Crystal  Symmetry  Case  experiment  Functional  Remark  Result
Y₂MnS₄  Cmc2₁  spins alternating (001) planes  Y2MnS4 (Y2MnS4 type, Cmc21): density 3.94 g/cm³  DFT-PBEsol  -  density 4.181 g/cc; mean nearest-neighbour (NN) spacing 2.568 angstrom
Cs₂LiScCl₆  Fm-3m  -  -  TPSS  doubtful  electron effective mass 2.82 m0
Ta₂Ru₄CoNi  P4/mmm  -  -  DFT-HSE06  doubtful: it includes the strain energy of another functional's geometry  enthalpy of formation -0.21 eV per atom
TaCu  Cmcm  -  -  HSE03  -  K_0 171 GPa
La₄BiSe₂S  Fmmm  -  -  DFT-PBEsol  -  average DOS within approximately ±0.4 eV of the Fermi level 0.548 states/eV per atom
Cu2ZnGeS3Te  P1  P1 order with 42% unlike pairs  -  DFT-r2SCAN  -  atomic volume 20.5 Å^3/atom
CsTmS₂  R-3m  -  -  LDA (VWN)  -  net spin moment 0.50 Bohr magnetons per atom
CsPo  Pbam  +1% biaxial strain in the (001) plane  -  DFT-PBEsol  -  calculated direct gap E_g,dir 0.806 eV
Co₂Cu₇Sn₃  P3m1  -  -  DFT-PBEsol  -  enthalpy of formation 0.07 eV per atom
arsenopyrite-type IrN₂  -  +0.5% uniaxial strain along [010]  -  MS1  -  electron effective mass 1.48 m0
VCo  Pm-3m  -  -  DFT-PBEsol  -  orbital moment m_orb of the most strongly magnetic element 0.037 Bohr magnetons
NaAlO₂  P6₃/mmc  on the lattice of AgAlO2  -  DFT-PBEsol  -  calculated direct gap E_g,dir 1.831 eV
Fr₂AsOF₅  I4mm  -2.4% uniaxial strain along [110]  -  DFT-PBEsol  -  electron effective mass 0.75 m0
Sc₂Au₂Cd₃  R-3m  -2.4% biaxial strain in the (0001) plane  -  DFT-r2SCAN  -  atomic volume 20.0 Å^3/atom
SnGeSe₂  Pm  -  -  HSE06@PBE  -  calculated VBM–CBM gap 1.05 eV
CaTiH₅  Imma  -  -  DFT-HSE06  -  atomic volume 11.5 Å^3/atom
ZrTe₅  Cmcm  +0.75% uniaxial strain along [001]  unstrained ZrTe5 (orthorhombic Cmcm): band gap 0.01 eV (single crystal, 2 K, magneto-optical transmission)  revPBE0  -  calculated direct gap E_g,dir 0.528 eV
KZnP  P-6m2  on the lattice of RbZnP  -  PET-MAD-S 1.6 (machine-learned potential)  -  shear modulus (VRH average) 23.63 GPa; VRH Young's modulus 56.97 GPa; c11 110.5 GPa; c12 27.02 GPa; c13 2.23 GPa; c33 44.31 GPa
VMnAl₂  P4/mmm  +3% biaxial strain in the (001) plane, other dimensions held  -  DFT (LDA)  -  average DOS within approximately ±0.2 eV of the Fermi level 0.694 states/eV per atom; spin polarization near the Fermi level -20.27 %; maximum local spin moment 2.096 Bohr magnetons; spin-orbit-induced magnetic anisotropy energy (positive for an easy axis) 0.077 meV/atom; uniaxial magnetocrystalline anisotropy constant K_u (positive for easy axis) 0.908 MJ/m³; orbital moment m_orb of the most strongly magnetic element 0.041 Bohr magnetons
CaMgAuSi2  I-4m2  -  -  MACE-MPA-0 (machine-learned potential)  -  lowest ω_opt(Γ) (< 0 if imaginary) 80.88 cm⁻¹
Ti₄InCN₂  P-6m2  -  -  MACE-MPA-0 (machine-learned potential)  -  shear modulus (VRH average) 103.9 GPa; VRH Young's modulus 266.4 GPa; c11 377.8 GPa; c12 130.3 GPa; c13 116.9 GPa; c33 353.9 GPa
chalcopyrite CdSnP2  I-42d  -1.5% biaxial strain in the (001) plane  unstrained CdSnP2 (chalcopyrite, I-42d): band gap 1.17 eV (direct, lowest interband transition A)  HSEsol  -  calculated direct gap E_g,dir 1.198 eV
MgV2O5  Cmcm  +2.4% uniaxial strain along [001], other dimensions held  -  PBEsol+DMFT  -  calculated VBM–CBM gap 0.86 eV
Ba2SrZr2TiO9  P-3m1  -  -  DFT-PBEsol  -  atomic volume 13.7 Å^3/atom
Xe  P6₃/mmc  -  -  PBEsol+D3(BJ)  -  electron effective mass 0.36 m0
Ag3In  I4/mmm  -1.6% uniaxial strain along [001]  -  mBEEF  -  calculated VBM–CBM gap 0.00 eV
PbZn₅S₄Te₂  R3  -  -  DFT-HSE06  -  enthalpy of formation -0.71 eV per atom
Au₄AgSb  Cmmm  -  -  DFT-PBEsol  -  enthalpy of formation 0.02 eV per atom
W₂CoB₂  P4/mbm  -  -  RPA@PBEsol  doubtful: it includes the strain energy of another functional's geometry  enthalpy of formation -0.33 eV per atom
Re₃Si₂Te₆  P-31c  -  -  PET-OMat-S (machine-learned potential)  -  K_0 80 GPa
SrRu₂Pb₂  I4/mmm  -  -  DFT (LDA)  -  average DOS within approximately ±0.2 eV of the Fermi level 0.862 states/eV per atom
La₂AgPb  Fm-3m  -  -  DFT-r2SCAN  -  calculated VBM–CBM gap 0.00 eV